r2SCAN+rVV10 predicts that Sc6S7 in R-3, no. 148 has an atomic volume of 19 Å³/atom.
DFT-r2SCAN gives KPt63 in Fm-3m, no. 225 an atomic volume of 15 Å³/atom.
rev-vdW-DF2 predicts that MgAl2Te4 in R-3m has an atomic volume of 31 Å³/atom.
r2SCAN+rVV10 predicts that Sr6Nb2O11 in P1, no. 1 has an atomic volume of 15 Å³/atom.
DFT-r2SCAN predicts that Sr3La5Mn4Ta4O24 in P1, no. 1 has an atomic volume of 13 Å³/atom.
DFT-HSE06 predicts that BaSr2Ti2O7 in I4/mmm has an atomic volume of 13 Å³/atom.
DFT-HSE06 predicts that BaPbCo2Fe2F12 in Cc, no. 9 has an atomic volume of 15 Å³/atom.
DFT-r2SCAN gives orthorhombic CaVO3 (no spin) an atomic volume of 11 Å³/atom.
r2SCAN+rVV10 gives CoTe3 in P2/m an atomic volume of 25 Å³/atom.
r2SCAN+D4 predicts that GaGe2Si15Te2 in C2/m, no. 12 has an atomic volume of 22 Å³/atom.
DFT-r2SCAN gives NbFe2 in Fd-3m, no. 227 an atomic volume of 14 Å³/atom.
DFT-r2SCAN predicts that CeUSb2 in Fd-3m, no. 227 has an atomic volume of 33 Å³/atom.
DFT-PBEsol gives Y3RhSb3 in P3m1, no. 156 an atomic volume of 26 Å³/atom.
DFT-r2SCAN gives U2Zr6P9 in P-31m, no. 162 an atomic volume of 21 Å³/atom.
r2SCAN+rVV10 gives LiGa2SbSe2 in P63mc, no. 186 an atomic volume of 25 Å³/atom.
DFT-r2SCAN gives Mg2Ir5ZnB2 in P4/mbm, no. 127 an atomic volume of 13 Å³/atom.
r2SCAN+U+rVV10 predicts that Ni2V4MoO15 in C2/m, no. 12 has an atomic volume of 11 Å³/atom.
r2SCAN+rVV10 predicts that KBaMgMn2As3 in P4/nmm, no. 129 has an atomic volume of 24 Å³/atom.
DFT-r2SCAN gives α-zinc(II) sulfate an atomic volume of 11 Å³/atom. In experiments on it, the volume is 11.48 Å³/atom (diffraction).
r2SCAN+rVV10 gives Li2Mg5In2O9 in Cm, no. 8 an atomic volume of 10 Å³/atom.
DFT-r2SCAN gives MnFe6B2 in Immm, no. 71 an atomic volume of 10 Å³/atom.
r2SCAN+rVV10 gives Rb7LiHf22Te48 in P1, no. 1 an atomic volume of 34 Å³/atom.
DFT-r2SCAN predicts that Ga3BAs4 in I-42m has an atomic volume of 20 Å³/atom.
DFT-r2SCAN predicts that Ti9Zn6Sn2N6 in P-1, no. 2 has an atomic volume of 14 Å³/atom.